Calculated properties

formula & symmetry & system & functional & result & experiment \\
\hline
Cu1 Sb3 Sn2 & Cc & - & r2SCAN+rVV10 & net magnetization 0.00 μB/atom & - \\
Ga2 Se6 Zn3 & Cm & - & HSE06 hybrid DFT & theoretical energy band gap 2.16 eV & - \\
Cu1 Gd3 O6 & P-1 & - & r2SCAN+U & cell volume per atom 13.4 A^3/atom & - \\
Bi6 In2 Sr5 & Pbam & - & r2SCAN+rVV10 & G 21 GPa; tensile modulus 52 GPa & - \\
Li3 Pd4 Te1 & I4/mmm & - & r2SCAN+rVV10 & mass density 8.25 g/cm³; energy of cohesion 3.60 eV atom⁻¹; density of states at the Fermi level 0.309 per eV per atom & - \\
Ni3 Ru1 Si4 & Pm & - & r2SCAN meta-GGA & G 108 GPa; tensile modulus 275 GPa & - \\
NdMgBi2 & P4/nmm & no spin & r2SCAN+rVV10 & mass density 8.47 g/cm³; density of states at the Fermi level 0.558 per eV per atom & - \\
ordered Mg0.8Zn0.2O & C2/m & - & Boltzmann equation in r2SCAN & ratio of coherence conductivity κ_c to total lattice thermal conductivity κ_L at room temperature (BTE with the r2SCAN functional) 4.58 %; lattice thermal conductivity anisotropy ratio κ_max/κ_min at room temperature (BTE, r2SCAN) 1.86; κ_lat along the lowest-conductivity axis (T = 300 K, BTE, r²SCAN) 11.38 W/(m K); mean phonon Γ/ω (r2SCAN, 300 K) 1.4 %; average lattice thermal conductivity at room temperature (r2SCAN) 16.25 W/(m K) & - \\
Ba1 Mn2 Sb2 & I4/mmm & - & HSE06 hybrid DFT & theoretical energy band gap 0.84 eV & band gap = 0.41 eV (tetragonal ThCr2Si2-type, four-probe electrical resistivity) \\
Ba7Bi3O2 & I4/mmm & - & r2SCAN+rVV10 & G 19 GPa; tensile modulus 49 GPa & - \\
ZnFe2Sb2O8(OH)2 & P21/c & - & r2SCAN+U & K_0 66 GPa & - \\
Ca1 La1 Mg1 O6 Ta1(001) slab & P21 & - & r2SCAN meta-GGA & E_vac − E_VBM 4.49 eV & - \\